| formula | space group | case | theory | remark | result | expt. |
|---|---|---|---|---|---|---|
| tetragonal Rb2PdAgF6 | No. 139 | neutral F vacancy (V_F), 30-atom host supercell, chemical potentials taken from the elemental phases | PET-MAD-S 1.6 (machine-learned potential) | - | formation enthalpy 3.03 eV | - |
| 1T-NiTe2 | P-3m1 | (10-10) surface, 13.3 Å film | DFT-PBE | - | average distance from each atom to its closest neighbor 2.559 Å; slab thickness d between the centres of the outermost atoms 12.10 Å; minimum nearest-neighbour distance 2.540 Å | - |
| orthorhombic ordered Hf0.5Ti0.5O2 | No. 31 | (100)-oriented surface, 5.8-Å-thick slab | DFT-PBE | - | IP 7.47 eV | - |
| tetragonal tungsten trioxide | No. 129 | - | PET-OMat-S (machine-learned potential) | doubtful | average volume per atom 14.3 Å³ per atom | volume 13.83 Å³/atom (diffraction) |
| monoclinic Hg6SeTe5 | No. 8 | (010)-oriented surface, 6.8-Å-thick slab | Stillinger-Weber (force field) | - | surface energy 0.43 J m⁻² | - |
| chalcopyrite magnesium silicon nitride | No. 122 | (110)-oriented surface, 4.9-Å-thick slab | HSE06@PBE | - | calculated electronic band gap 3.28 eV | bulk MgSiN2 (Pna21): band gap 5.6 eV (X-ray emission and absorption) |
| rhombohedral ordered Sc0.5Al0.5N | No. 160 | (11-20)-oriented surface, 6.5-Å-thick slab | vdW-DF-cx | doubtful: it includes the strain energy of another functional's geometry | surface energy 1.86 J m⁻² | - |
| orthorhombic Fe4Ni | No. 69 | - | DFT-PBEsol | - | net magnetic moment μ 2.11 μ_B/atom | Fe0.8Ni0.2 (alloy): saturation moment per atom 2.22 μB |
| rhombohedral BePdF6 | No. 148 | - | SevenNet-0 (machine-learned potential) | - | bulk modulus B 51 GPa | - |
| monoclinic ScNi6C2TeS | No. 6 | - | DFT (LDA) | doubtful: the cell and its end members may not have kept one structure | ScNi6C2Te2–ScNi6C2S2 mixing energy (Pm endmembers as reference) -3.226 meV/atom | - |
| rhombohedral zirconium monobromide | No. 166 | - | PBE+D3(BJ) | - | average Fermi velocity 1.935 10⁵ m/s | - |
| trigonal HfTa2C3 | No. 164 | (10-10)-oriented surface, 5.5-Å-thick slab | PET-OMat-S (machine-learned potential) | - | surface energy 3.42 J m⁻² | - |